Computed values

As measured, CrN (Fm-3m) has a volume of 8.92 Å³/atom (diffraction).
Task: estimate the PBE+D2 result for rock-salt CrN (remark: not the ground state; doubtful).
Answer: V/N 8.8 Å3/atom

Q: What does PBEsol give for SnGe (space group P6₃mc, No. 186)?
A: The density of states at the Fermi level is 0.026 states/eV per atom.

Q: What does PET-OMAD-S (machine-learned potential) give for Cd2PbSnS4 (space group Cmmm)?
A: The G_VRH is 25.64 GPa, the Young's modulus E in the Hill approximation is 67.80 GPa, the polycrystalline Poisson's ratio ν (Hill average) is 0.322, the aggregate compressional wave velocity V_P is 3.917 km/s, the polycrystalline shear wave velocity is 2.007 km/s and the elastic Debye temperature θ_D is 238.3 K.

Task: estimate the PBEsol result for CsLaMoO₅ (space group P4/nmm, No. 129) (pressurized to 3 GPa) (remark: doubtful).
Answer: electron band mass 6.51 m0